Calculations on geikielite (MgTiO3) (R-3) with revPBE (remark: of the electrons alone, at long wavelengths) yield an index of refraction of 2.16 and a Δn of 0.299. Measurements on it find a refractive index of 2.19 (geikielite (hexagonal), mean index).

With DFT (LDA), we obtain for BaZnF$_4$ (barium zinc fluoride) (Cmc2$_1$) (remark: of the electrons alone, at long wavelengths) an index of refraction of 1.62 and a Δn of 0.0355. In the lab, it shows a refractive index of 1.517 (at 530 nm, middle principal value).

With r2SCAN with independent particles and G0W0's gap, at long wavelengths, we obtain for chalcopyrite ZnSiP$_2$ (I$\bar{4}$2d) (structure relaxed at the r²SCAN level) an index of refraction of 2.97 and a Δn of 0.00999. Experimentally, ZnSiP2 (I-42d) has a refractive index of 3.31 (at 600 nm, in the basal plane, 300 K) and a size of the birefringence of 0.007 (at 2066 nm, 300 K).

With PBE+D3, we obtain for CsCl-type CsI (Pm$\bar{3}$m) (remark: of the electrons alone, at long wavelengths) an index of refraction of 1.83 and a Δn of 0.000. Experimentally, CsI (Pm-3m) has a refractive index of 1.8 (298 K, Tl-activated).

With r2SCAN+U with independent particles and r2SCAN+U's gap, at 589 nm, we obtain for NiO (nickel oxide) (Fm$\bar{3}$m) (structure optimized with r2SCAN+U) an index of refraction of 2.43 and a Δn of 0.000130. Measurements on it find a refractive index of 2.37 (at 671 nm) and a size of the birefringence of 0.003 (at 590 nm, thin layer, single antiferromagnetic domain below Néel temperature, optic axis [111], approximate).

Calculations on BaNiF$_4$ (barium nickel fluoride) (Cmc2$_1$) with PBE+D3 (remark: of the electrons alone, at long wavelengths) yield an index of refraction of 1.75 and a Δn of 0.207.

With revPBE, we obtain for NaCl-type SrSe (remark: of the electrons alone, at long wavelengths) an index of refraction of 2.24 and a Δn of 0.000. In experiments on SrSe (Fm-3m), the refractive index is 2.19 (at 656 nm).

Calculations on rutile MnF$_2$ (structure optimized with r2SCAN+U) with hybrid DFT (HSE06) (remark: on the structure from r²SCAN+U, of the electrons alone, at long wavelengths) yield an index of refraction of 1.51 and a Δn of 0.0279. As measured, it has a refractive index of 1.4 (single crystal, at 6000 nm) and a size of the birefringence of 0.029 (at 632 nm).

Calculations on corundum-type Ta$_2$Mg$_4$O$_9$ (P$\bar{3}$c1) with revPBE+D3 (remark: of the electrons alone, at long wavelengths) yield an index of refraction of 1.95 and a Δn of 0.0213.

Calculations on Cr$_2$O$_3$ (chromium oxide) (R$\bar{3}$c) with DFT (LDA) (remark: of the electrons alone, at long wavelengths) yield an index of refraction of 4.01 and a Δn of 0.0934. In experiments on it, the refractive index is 2.5 (at 589.3 nm, 293 K).

With RPBE, we obtain for cubic BaZrO3 (Pm-3m) (remark: of the electrons alone, at long wavelengths) an index of refraction of 2.20 and a Δn of 0.000.

Calculations on KVO3 (Pbcm) (on the r2SCAN+rVV10 structure) with DFT (r2SCAN) (remark: of the electrons alone, at long wavelengths) yield an index of refraction of 1.79 and a Δn of 0.123. When it is measured, the refractive index is 1.72 (at 589 nm, least principal value) and the size of the birefringence is 0.142.